compound; space group; case; method; remark; result; observed
Hf3ZrB2S2; P3m1; -; MACE-MPA-0 (machine-learned potential); -; "elastic modulus C44 112.2 GPa; Poisson's ratio (Voigt–Reuss–Hill average) 0.226; polycrystalline longitudinal sound velocity 5.737 km s⁻¹; transverse sound velocity vt of the polycrystalline aggregate 3.414 km s⁻¹; Debye temperature from elastic constants 445.9 K"; -
GaAlBAs3; P3m1; -; WC; -; Debye temperature from elastic constants 396.6 K; -
B2 PtAl; Pm-3m; -; r2SCAN; -; "a-axis length 3.066 Å; density 12.79 g/cm^3; mean nearest-neighbour distance 2.655 Å; average distance from Al to its 8 nearest neighbors 2.655 Å"; PtAl (P213): density = 12.8 g/cm³ (X-ray)
SnSiO4; Cmmm; +2% biaxial strain in the (010) plane; PBEsol; -; cell volume per atom 10 A^3/atom; -
YSi₂NbO₈; I-4m2, #119; -; PBEsol; -; total (electronic + ionic) dielectric constant 14; -
InAl₅P₆; C222, #21; on the lattice of InAl5As6; r2SCAN; -; calculated Eg^dir 2.127 eV; -
MnCdZnO3; P-3m1; -; r²SCAN+rVV10; not the ground state; calculated E_gap 0.0 eV; -
Au₄In₇Pd; P-43m, #215; -; OFR2; -; ΔEf -0.2 eV atom⁻¹; -
ordered GeS₁.₅Te₀.₅; P3m1, #156; -; SevenNet-0 (machine-learned potential); doubtful: it includes the strain energy of another functional's geometry; ΔEf -0.2 eV atom⁻¹; -
Lu3FeSb; P4/mmm; on the lattice of La3FeSb; r2SCAN; without LO-TO splitting; highest Γ-point phonon frequency 156 1/cm; -
Cd₄Zn₂SeS₃Te₂; C2, #5; -; revPBE0; without LO-TO splitting; highest Γ-point phonon frequency 278 1/cm; -
Ga₂Al₂BP₅; R3m, #160; +1% biaxial strain in the (10-10) plane; r2SCAN; doubtful; total (electronic + ionic) dielectric constant 11; -
KNa2As; Fm-3m; -; SevenNet-l3i5+D3(BJ) (machine-learned potential); -; ΔEf -0.4 eV atom⁻¹; -
ScAgTe₂; R3m, #160; -; r2SCAN; -; calculated E_gap 0.6 eV; -
ordered Mg₀.₂₅Cd₀.₇₅Te; P-43m, #215; -; AM05; doubtful: it includes the strain energy of another functional's geometry; mixing energy relative to CdTe and MgTe in the F-43m structure 1.526 meV/atom; -
Mg3Au3Ge; R-3m; -; PET-MAD-S 1.6 (machine-learned potential); -; cell volume per atom 19 A^3/atom; -
ordered Ga₀.₅Al₀.₅O; R-3m, #166; +2.4% uniaxial strain along [1-100]; rev-vdW-DF2; -; "density of states within about 0.2 eV of the Fermi energy 0.049 states/eV per atom; strain energy per atom 5.265 meV/atom; uniaxial stress σ (positive in tension) 6.318 GPa"; -
CdY₄Zn₂Al; R-3m, #166; -; HISS; -; density of states within about 0.2 eV of the Fermi energy 0.523 states/eV per atom; -
In₂Ga₃As₂Sb₃; Imm2, #44; -; PBEsol; -; bulk elastic modulus 53 GPa; -
CaPdTe; I4₁md, #109; -; PBEsol; -; bulk elastic modulus 67 GPa; -
Cd2SnO4; Pbam; +2.4% biaxial strain in the (100) plane; PBEsol; -; cell volume per atom 13 A^3/atom; unstrained Cd2SnO4 (Pbam): volume = 12.51 Å³/atom (diffraction)
MgCd₂HgTe₄; P-42m, #111; -; optB86b-vdW; -; cell volume per atom 35 A^3/atom; -
Pd₆InSn; Fm-3m, #225; -; PET-OMat-S (machine-learned potential); -; cell volume per atom 16 A^3/atom; -
MgHfIrGa; F-43m, #216; -; SevenNet-l3i5 (machine-learned potential); without LO-TO splitting; highest Γ-point phonon frequency 252 1/cm; -